DFT results

PbZnSSe (space group R3m) by DFT (PBEsol) (remark: without LO-TO splitting) → highest zone-center phonon 295 cm⁻¹
ZrHfN₂ (space group P4/mmm, #123), uniaxial strain ε = -2% along [100] by DFT (r2SCAN) (remark: without LO-TO splitting) → highest zone-center phonon 535 cm⁻¹
VNbS4 (space group I-4m2) by PET-OMat-S (machine-learned potential) (remark: without LO-TO splitting) → highest zone-center phonon 330 cm⁻¹
rutile TiO₂ by MACE-MPA-0 (machine-learned potential) (remark: without LO-TO splitting) → highest zone-center phonon 761 cm⁻¹; vs measured: highest zone-centre phonon = 826 cm⁻¹ (rutile, single crystal, B2g mode)
MgCdZn2O4 (space group Amm2), -1.6% uniaxial strain along [010] by PET-OMat-S (machine-learned potential) (remark: without LO-TO splitting) → highest zone-center phonon 555 cm⁻¹
Mn₃W₃B₄ (space group Amm2, #38) by MACE-MPA-0 (machine-learned potential) (remark: without LO-TO splitting) → highest zone-center phonon 664 cm⁻¹
Ta₄BiAgO₁₂ (space group P-1, #2) by SevenNet-0 (machine-learned potential) (remark: without LO-TO splitting) → highest zone-center phonon 939 cm⁻¹
half-Heusler CuMgSb, ε_biax = -0.75% in the (001) plane by AM05 (remark: without LO-TO splitting) → highest zone-center phonon 226 cm⁻¹
4H-SiC, uniaxial strain ε = -1.6% along [0001] by DFT (PBEsol) (remark: without LO-TO splitting) → highest zone-center phonon 928 cm⁻¹; vs measured: unstrained SiC (3C (zinc blende), F-43m): highest zone-centre phonon = 797.5 cm⁻¹ (292 K, FTIR reflectance)
RuTiO₄ (space group Pmn2₁, #31) by MACE-MPA-0 (machine-learned potential) (remark: without LO-TO splitting) → highest zone-center phonon 696 cm⁻¹
In₄SeS₃ (space group P1, #1) by PBE+D3(BJ) (remark: without LO-TO splitting) → highest zone-center phonon 286 cm⁻¹
Lu2TiCoO6 (space group Fm-3m) by SevenNet-l3i5 (machine-learned potential) (remark: without LO-TO splitting) → highest zone-center phonon 766 cm⁻¹
Ga₃InAl₂As₆ (space group P31m, #157), ε_biax = +0.8% in the (0001) plane by MACE-MPA-0 (machine-learned potential) (remark: without LO-TO splitting) → highest zone-center phonon 331 cm⁻¹
CuPt-ordered Ga₂PAs (space group R3m, #160) by DFT (PBEsol) (remark: without LO-TO splitting) → highest zone-center phonon 357 cm⁻¹
Zn₅MgO₆ (space group R3, #146) by rigid-ion Morse (force field) (remark: without LO-TO splitting) → highest zone-center phonon 652 cm⁻¹
V₂LaKO₆ (space group P4/mmm, #123) by MACE-MPA-0 (machine-learned potential) (remark: without LO-TO splitting) → highest zone-center phonon 440 cm⁻¹
TiLi₂O₃ (space group C2/c, #15), constrained to the Li₂ZrO₃ lattice by DFT (PBEsol) (remark: without LO-TO splitting) → highest zone-center phonon 591 cm⁻¹
GaN, ε_biax = +2.4% in the (10-10) plane by Tersoff (force field) (remark: without LO-TO splitting) → highest zone-center phonon 761 cm⁻¹; vs measured: unstrained GaN (P63mc): highest zone-centre phonon = 692 cm⁻¹ (300 K, inelastic x-ray scattering)
SnZrSe₄ (space group P-3m1, #164) by DFT (LDA) (remark: without LO-TO splitting) → highest zone-center phonon 261 cm⁻¹
Ga4P2AsSb (space group Pmm2) by GFN1-xTB (tight binding) (remark: without LO-TO splitting) → highest zone-center phonon 311 cm⁻¹
ZrRbCsCl₆ (space group F-43m, #216) by DFT (PBE) (remark: without LO-TO splitting) → highest zone-center phonon 310 cm⁻¹
TiSnS₂Se₂ (space group P3m1, #156), ε_biax = -0.5% in the (0001) plane by rVV10 (remark: without LO-TO splitting) → highest zone-center phonon 319 cm⁻¹
Na₂O₆IBr (space group Cm, #8) by DFT (PBEsol) (remark: without LO-TO splitting) → highest zone-center phonon 871 cm⁻¹
BaTe2 (space group I4/mcm), +1% biaxial strain in the (001) plane by DFT (PBE) (remark: without LO-TO splitting) → highest zone-center phonon 166 cm⁻¹